Simulation summary

1T-TaS2 (space group P-3m1), +1.2% uniaxial strain along [11-20] by HSE06+D3(BJ) => average volume per atom 18.2 Å³/atom [observed: unstrained TaS2 (Fmm2): volume = 35.06 Å³/atom (diffraction)]
CaAl<sub>2</sub>C<sub>2</sub> (space group P-3m1), at 2 GPa by r2SCAN => average volume per atom 12.8 Å³/atom
Sn<sub>3</sub>GeO<sub>8</sub> (space group P-4m2) by rigid-ion Morse (force field) => average volume per atom 12.5 Å³/atom
InGa2AlP4 (space group C2/m) by HSE06 => average volume per atom 17.7 Å³/atom
PoTeCl2 (space group C2/m) by r2SCAN+D3(BJ) => average volume per atom 29.5 Å³/atom
CdHg<sub>2</sub>ZnS<sub>4</sub> (space group Amm2) by Stillinger-Weber (force field) => average volume per atom 23.7 Å³/atom
LiCu<sub>3</sub>TiSe<sub>4</sub> (space group P-43m) by HSE06 => average volume per atom 21.2 Å³/atom
Ga<sub>2</sub>SnGeSe<sub>2</sub> (space group R3m) by rVV10 => average volume per atom 27.6 Å³/atom
Ca2FeO3 (space group P-3m1) by r2SCAN+rVV10 => average volume per atom 12.1 Å³/atom
HfZrPdZn (space group P4mm) by r2SCAN+SOC => average volume per atom 18.2 Å³/atom
YAl (space group Pm-3m) by PBEsol => average volume per atom 22.6 Å³/atom
B3 zinc oxide by r2SCAN => average volume per atom 11.8 Å³/atom [observed: ZnO (P63mc): volume = 11.90 Å³/atom (298 K, diffraction)]
Y<sub>3</sub>ScPt<sub>4</sub> (space group P4/mmm) by r2SCAN+SOC => average volume per atom 20.2 Å³/atom
GaAl4Sb2N3 (space group C2) by PBEsol => average volume per atom 16.2 Å³/atom
RbAsH (space group P-1) by r2SCAN => average volume per atom 26.2 Å³/atom
stannite-type CZTS by SevenNet-0 (machine-learned potential) => average volume per atom 20.4 Å³/atom [observed: Cu2ZnSnS4 (I-4): volume = 20.02 Å³/atom (293 K, diffraction)]
LuOH (space group R-3m) by SevenNet-l3i5 (machine-learned potential) => average volume per atom 11.7 Å³/atom
AlB<sub>3</sub>P<sub>4</sub> (space group Cm), +1.6% biaxial strain in the (010) plane by PBEsol => average volume per atom 13.9 Å³/atom
Sr<sub>3</sub>CaAu<sub>2</sub>Sb<sub>2</sub> (space group P-4m2) by r2SCAN => average volume per atom 29.5 Å³/atom
Sn9Si (space group I-4) by MACE-MPA-0 (machine-learned potential) => average volume per atom 33.7 Å³/atom
Mg<sub>3</sub>ZnO<sub>4</sub> (space group P3m1), -0.75% biaxial strain in the (0001) plane by r2SCAN => average volume per atom 11.7 Å³/atom
lithium iodide (space group P-3m1), -0.5% uniaxial strain along [1-100] by HSE06+D3 => average volume per atom 32.5 Å³/atom [observed: unstrained LiI (Fm-3m): volume = 27.00 Å³/atom (diffraction)]
BaAuAl<sub>6</sub> (space group P4/mmm) by SOGGA => average volume per atom 20.6 Å³/atom
titanium digermanide (space group P6<sub>2</sub>22) by TM (remark: doubtful: the cell isn't fully relaxed) => average volume per atom 15.4 Å³/atom [observed: TiGe2 (Fddd): volume = 15.97 Å³/atom (diffraction)]
Pd4S (space group P-421c), -1% uniaxial strain along [110] by PBEsol => average volume per atom 14.4 Å³/atom
RbNaIn2Br4 (space group P2/m) by MACE-MPA-0 (machine-learned potential) => average volume per atom 37.4 Å³/atom
La<sub>3</sub>GeSeS (space group C2) by HSE06 => average volume per atom 28.2 Å³/atom
KLi2F3 (space group Immm), -1.6% biaxial strain in the (010) plane by HSE06 => average volume per atom 11.4 Å³/atom
B4 magnesium selenide by PET-OMat-S (machine-learned potential) => average volume per atom 27.0 Å³/atom
Mo3Au2 (space group I4/mmm) by optB86b-vdW => average volume per atom 16.4 Å³/atom
Pt<sub>2</sub>RhAl (space group P4/mmm) by optPBE-vdW => average volume per atom 14.9 Å³/atom
Mo<sub>2</sub>AlC MAX phase by r2SCAN+SOC => average volume per atom 13.2 Å³/atom